First-principles data

Within DFT (PBE), rock-salt InSb (remark: without LO-TO splitting) is found to have a top zone-centre optical mode of 93 cm⁻¹. Experimentally, InSb (F-43m) has a highest zone-centre phonon of 184.8 cm⁻¹. Within PBE+D3(BJ), Sb2Se2Te in R-3m ((0001) in-plane biaxial strain of +2%, no out-of-plane cell relaxation) (remark: without LO-TO splitting) is found to have a top zone-centre optical mode of 183 cm⁻¹. Within Stillinger-Weber (force field), zinc-blende ZnS in F-43m (+0.8% uniaxial strain along [001]) (remark: without LO-TO splitting) is found to have a top zone-centre optical mode of 473 cm⁻¹. Measurements on unstrained ZnS (F-43m) find a highest zone-centre phonon of 277.5 cm⁻¹ (16 K, Raman scattering). Within optB86b-vdW, WS2 in P63/mmc (-2.4% (0001) biaxial strain) (remark: without LO-TO splitting) is found to have a top zone-centre optical mode of 443 cm⁻¹. As measured, unstrained WS2 (P63/mmc) has a highest zone-centre phonon of 438.3 cm⁻¹ (powder, 300 K, infrared reflectance). RuMoN2 in R-3m was studied in DFT (PBEsol) (remark: without LO-TO splitting), where its top zone-centre optical mode equals 502 cm⁻¹. InScN2 in P3m1 (+1% strain applied along the [1-100] axis) was studied in DFT (PBEsol) (remark: without LO-TO splitting), where its top zone-centre optical mode equals 557 cm⁻¹. La2O3 in P-3m1 (-2.4% (10-10) biaxial strain) was studied in r²SCAN+D4 (remark: without LO-TO splitting), where its top zone-centre optical mode equals 456 cm⁻¹. Experiment gives unstrained La2O3 (P-3m1) a highest zone-centre phonon of 408 cm⁻¹ (single crystal, Raman spectroscopy). Within PET-OMat-S (machine-learned potential), Ta3VC4 in C2/m (remark: without LO-TO splitting) is found to have a top zone-centre optical mode of 718 cm⁻¹.